Computed values

YSi2TaO8 (I-4, no. 82) by PBEsol -> formation energy from the elements -3.01 eV per atom
InAl4P5 (Cm, no. 8) by r2SCAN -> static k value 10.1
Ba3SrTaNbO9 (P3m1) by HSE06 -> computed electronic band gap 4.65 eV
Na2Fe2OSe2 (I4/mmm) by EV93 -> density of states within about 0.2 eV of the Fermi energy 0.381 states/eV per atom, spin polarization near the Fermi level -81.21 %, highest spin moment of any atom 3.471 Bohr magnetons [experiment: ordered moment = 3 μB (powder, for Fe, 57Fe Mössbauer hyperfine field extrapolated to 0 K)]
MoSbAs (C2/m, no. 12) by HSE06 -> cell volume per atom 19.1 Å3/atom
β-tellurium trioxide, biaxially strained by +2.4% in the (0001) plane by LAK -> ΔE vs. the undeformed cell 5.073 meV/atom, average in-plane stress (σxx + σyy)/2 (tensile > 0) 3.468 GPa
NbPt3 (P4/mmm, no. 123) by PBEsol -> (ρλ)_avg over directions 6.436 10⁻¹⁶ Ω m², ρλ perpendicular to the c-axis 5.258 10⁻¹⁶ Ω m², (ρλ)_c 11.66 10⁻¹⁶ Ω m², Poisson's ratio (Voigt–Reuss–Hill average) 0.327, longitudinal sound velocity vl (polycrystalline) 4.706 km/s, aggregate shear-wave velocity VS 2.387 km/s
TiWS2Te2 (P-6m2, no. 187), uniaxial strain ∥ [11-20]: +2%, transverse dimensions constant by rVV10 (remark: without LO-TO splitting) -> maximum zone-center phonon frequency (no LO-TO splitting) 338 cm-1
Co3NiMn4 (Im-3m) by MS0 -> density of states within about 0.2 eV of the Fermi energy 0.586 states/eV per atom, spin polarization near the Fermi level 76.54 %, highest spin moment of any atom 3.234 Bohr magnetons
W2SeS2Te (P1, no. 1) by HSE06+D3(BJ) -> computed electronic band gap 1.12 eV
BaSrGe (F-43m, no. 216) by MS2 -> cell volume per atom 40.3 Å3/atom
LaRuGe2 (R-3m, no. 166) by r2SCAN -> computed electronic band gap 0.00 eV